Calculated properties

- Zn2SiO4-V, -3% isotropic strain within the (001) plane: DFT-r2SCAN cell volume per atom 9.7 Å3/atom; vs lab value: unstrained Zn2SiO4 (Imma): volume = 9.90 Å³/atom (diffraction)
- Ru5NiAl6 [Cmmm, #65]: DFT-PBEsol cell volume per atom 12.9 Å3/atom
- Zr6FeCd5 [Immm, #71], pressurized to 2 GPa: DFT-r2SCAN cell volume per atom 20.3 Å3/atom
- Y2Ge3Si2 [C2/m, #12]: DFT-r2SCAN cell volume per atom 20.2 Å3/atom
- NiCu4Ag2In2 [C2/m]: SOGGA cell volume per atom 14.3 Å3/atom
- HfZrTi2Pd4Cu4Ga4 [I-42m, #121], pressurized to 7.5 GPa: PET-MAD-S 1.6 (machine-learned potential) cell volume per atom 14.2 Å3/atom
- Hg3Zn3Se4Te2 [P3m1]: DFT-r2SCAN cell volume per atom 28.0 Å3/atom
- BaCu2O4 [I41/a, #88]: DFT-r2SCAN cell volume per atom 13.3 Å3/atom
- Sr2Zn2As3 [C2/m, #12], -1.2% isotropic strain within the (001) plane: N12 cell volume per atom 22.8 Å3/atom; vs lab value: unstrained Sr2Zn2As3 (C2/m): volume = 23.86 Å³/atom (173 K, diffraction)
- CaPbSn2O6 [P4/mmm, #123]: SevenNet-l3i5 (machine-learned potential) cell volume per atom 13.7 Å3/atom
- SrZrSbPO8 [Cm, #8]: DFT-PBEsol cell volume per atom 15.0 Å3/atom
- SrAu2Ga2 [P4/nmm, #129], pressurized to 4 GPa: r²SCAN+SOC cell volume per atom 20.2 Å3/atom
- Ag2AsOF5 [Imm2, #44], -1% isotropic strain within the (001) plane: DFT-HSE06 cell volume per atom 17.8 Å3/atom
- Au5Cu3 [I4mm, #107], pressurized to 4 GPa: DFT-r2SCAN cell volume per atom 15.0 Å3/atom
- C4H6N4O3Se2 [P-1], at 3 GPa: CHGNet 0.3.0+D3(BJ) (machine-learned potential) cell volume per atom 9.3 Å3/atom
- MgGeO3 [P21/m, #11], pressurized to 2 GPa: rev-vdW-DF2 cell volume per atom 11.8 Å3/atom; vs lab value: MgGeO3 (C2/c) at ambient pressure: volume = 10.88 Å³/atom (293 K, diffraction)